First-principles data

Ag5Al4 [P63/mcm] by EAM (force field) -> atomic volume 17.7 Å^3/atom
monoclinic SrAl2O4, -1.5% (100) biaxial strain by DFT (PBEsol) -> average electron effective mass 0.41 m0
honeycomb layered Na3SbCo2O6, up-up-down spin configuration by r2SCAN meta-GGA -> maximum site-projected spin moment 2.664 μ_B, E − E(parallel-spin start) -247.8 meV per Co atom [experimental value: Na3SbCo2O6 (C2/m): ordered moment 1.79 μB (for Co, 1.5 K, neutron powder diffraction)]
Cu5Ni3 [Cmmm] by PBEsol+DMFT -> maximum dynamically screened moment of a d shell in the paramagnetic state 0.260 μ_B, maximum short-time (τ = 0) d-shell moment 0.993 μ_B, m*/m_band 1.737
Cu5AgP [P4/mmm], +4.5% shear, axes [110] and [001] by r2SCAN meta-GGA -> R(589 nm) 57.96 %, RI at 589 nm 2.232, extinction coefficient k at 589 nm 3.285, RI at 193 nm 1.269, extinction coefficient k at 193 nm 1.653
Li2SnTe3 [Cm], ordered Cm structure by PBEsol+D3(BJ) (remark: doubtful: it includes the strain energy of another functional's geometry) -> energy per atom referenced to the Imm2 atomic arrangement 75.59 meV/atom
LiGdSn [P63mc] by PBE+U -> net spin moment 1.18 μ_B/atom
TiTcPtAl [F-43m] by PET-OMat-S (machine-learned potential) -> polycrystalline P-wave velocity 5.689 km s⁻¹, transverse wave speed cT in a polycrystalline solid 3.159 km s⁻¹, elastic-constant Debye temperature TD 428.3 K
MgTi2C [R-3m] by DFT (PBEsol) -> atomic volume 15.0 Å^3/atom
chalcopyrite AgGaTe2 by DFT (PBEsol) -> B0 50 GPa [experimental value: bulk modulus 35.7 GPa (chalcopyrite)]
PbZnTe2 [R3m], -2% biaxial strain in the (0001) plane by HSE06+D3 -> lattice strain perpendicular to the (0001) planes 1.767 %
MoB3 [R-3m], on the lattice of CrB3 by r2SCAN meta-GGA -> density of states within about 0.2 eV of the Fermi energy 0.200 states/eV per atom
ZrMnPd6 [P4/mmm] by DFT-LDA -> lowest zone-centre optic mode frequency (negative when imaginary) 108.5 cm^-1
Ge7Si6C [R3m], at 8 GPa by MACE-MPA-0 (machine-learned potential) -> atomic volume 18.9 Å^3/atom
Ba2TlPCl2 [P-6m2], +1.5% (0001) biaxial strain by r2SCAN meta-GGA -> a-axis lattice constant 4.565 Å, unit cell dimension c 11.82 Å, volumetric mass density 4.522 g/cm^3, average nearest-neighbor distance ⟨dNN⟩ 3.236 Å, distance from barium to the closest atom in its first coordination shell 3.187 Å, first-shell Ba bond distance (max.) 3.583 Å
Zn3STe2 [C222] by PBEsol+D3(BJ) (remark: doubtful: the gap is so narrow that the bands may be inverted) -> average electron effective mass 0.06 m0